As measured, MgTiO3 (R-3) has a band gap of 3.7 eV (298 K). HSEsol predicts that geikielite (magnesium metatitanate) in R-3, rhombohedral has a calculated widest gap in the density of states around EF of 5.205 eV and a calculated energy of the lowest unoccupied state relative to the highest occupied state of 5.205 eV. PBEsol gives PZT 50/50 (Pb2ZrTiO6) in P4mm, tetragonal a calculated widest gap in the density of states around EF of 1.779 eV and a calculated energy of the lowest unoccupied state relative to the highest occupied state of 1.779 eV. LDA predicts that GaAl2P2As in P3m1, trigonal has a calculated widest gap in the density of states around EF of 1.113 eV and a calculated energy of the lowest unoccupied state relative to the highest occupied state of 1.113 eV. PBE0 gives a substitutional O impurity at the N site (ON) in LiCa3MgB3N6 in R-3m, rhombohedral (on 1 of 12 sublattice sites) (remark: doubtful) a calculated widest gap in the density of states around EF of 1.708 eV. In experiments on Si0.5Ge0.5 (alloy, amorphous), the optical gap is 1.45 eV (film, hydrogenated a-Si,Ge:H, about 50 at.% Ge, glow discharge, Tauc plot). HSEsol predicts that SiGe in C2/m, monoclinic ((11-20) biaxial strain ε = -1% (a {110} plane of the underlying cubic structure)) has a calculated widest gap in the density of states around EF of 0.891 eV and a calculated energy of the lowest unoccupied state relative to the highest occupied state of 0.891 eV. HSE06 gives a neutral Mo-on-Te antisite (next to 3 W) in WMoSe2Te2 in P3m1 (24-atom cell) a calculated widest gap in the density of states around EF of 0.448 eV, a calculated energy of the lowest unoccupied state relative to the highest occupied state of 0.448 eV, a total magnetization of the cell of 2 μ_B and a highest spin moment of any atom of 1.669 μ_B. HSE06 gives a sheet of Cd2SbPS6 a calculated widest gap in the density of states around EF of 2.661 eV and a calculated energy of the lowest unoccupied state relative to the highest occupied state of 2.661 eV. PBE0 gives a neutral missing O atom (VO) (next to 2 Hf) in Hf3ZrO8 in I-42m, tetragonal (24-atom host supercell) a calculated widest gap in the density of states around EF of 3.160 eV and a calculated energy of the lowest unoccupied state relative to the highest occupied state of 2.774 eV. r²SCAN predicts that a neutral Cd-on-Zn antisite (CdZn) (site 2 of 3) in MgCdZn3Se5 in Imm2, orthorhombic (30-atom host supercell) has a calculated widest gap in the density of states around EF of 1.786 eV and a calculated energy of the lowest unoccupied state relative to the highest occupied state of 1.786 eV. r²SCAN gives a substitutional Sn impurity at the Lu site (SnLu) (site 1 of 2) in LuGaO3 in P63cm, hexagonal (on 1 of 6 sublattice sites) a calculated widest gap in the density of states around EF of 2.677 eV and a calculated energy of the lowest unoccupied state relative to the highest occupied state of 0.000 eV. HSE06@PBE gives Cd3S2Se in P3m1, trigonal a calculated widest gap in the density of states around EF of 1.476 eV and a calculated energy of the lowest unoccupied state relative to the highest occupied state of 1.476 eV. HSE06@PBE predicts that a neutral B vacancy in CsBC7 in Amm2 (36-atom cell) (remark: doubtful: the k-points may have missed a band edge, or a crossing of bands) has a calculated widest gap in the density of states around EF of 1.259 eV and a calculated energy of the lowest unoccupied state relative to the highest occupied state of 1.259 eV. HSE06@PBE gives a substitutional S impurity at the Se site (SSe) (site 4 of 4) in In3GaSe4 in P3m1, trigonal (on 1 of 16 sublattice sites) a calculated widest gap in the density of states around EF of 1.025 eV and a calculated energy of the lowest unoccupied state relative to the highest occupied state of 1.025 eV. HSE06 predicts that SnSiO4 in C2221, orthorhombic has a calculated widest gap in the density of states around EF of 4.923 eV and a calculated energy of the lowest unoccupied state relative to the highest occupied state of 4.923 eV. revPBE+D3(BJ) predicts that a substitutional In impurity at the Sn site (InSn) in tin carbide (SnC) in I-4m2, tetragonal (-1.5% (001) epitaxial strain, dopant fraction 1/16) has a calculated widest gap in the density of states around EF of 1.252 eV and a calculated energy of the lowest unoccupied state relative to the highest occupied state of 0.000 eV. In the lab, unstrained CaF2 (Fm-3m) shows a band gap of 11.8 eV. PBE gives calcium fluoride (CaF2) in I4/mmm, tetragonal (biaxially strained by +1% in the (001) plane) a calculated widest gap in the density of states around EF of 6.976 eV and a calculated energy of the lowest unoccupied state relative to the highest occupied state of 6.976 eV.